Relaxed structures from a DFT study of 2H-MoTe2 (P63/mmc) with Se on 6.25% of the Te sites (1.6×10²¹ cm⁻³); bulk layered crystal, periodic array of neutral dopants, at the undoped r2SCAN+rVV10 lattice

They can include metastable forms, forms that only their symmetry keeps from distorting, and reference structures, such as a clean host or a free molecule. Many lattices were held, and may come from another functional.

A doped cell (Mo8Te15Se), relaxed in r2SCAN+rVV10 on the undoped crystal's lattice:
{"group": "P3m1", "cell": {"a": 7.084, "c": 14.181}, "sites": [["Mo", "1a", 0, 0, 0.251], ["Mo", "1c", "2/3", "1/3", 0.7486], ["Mo", "3d", 0.0003, 0.5001, 0.2516], ["Mo", "3d", 0.1633, 0.3266, 0.7485], ["Se", "1a", 0, 0, 0.6369], ["Te", "1a", 0, 0, 0.8788], ["Te", "1c", "2/3", "1/3", 0.1249], ["Te", "1c", "2/3", "1/3", 0.3781], ["Te", "3d", 0.0005, 0.5003, 0.6222], ["Te", "3d", 0.0011, 0.5005, 0.8744], ["Te", "3d", 0.1662, 0.3323, 0.3783], ["Te", "3d", 0.1669, 0.3338, 0.1247]]}
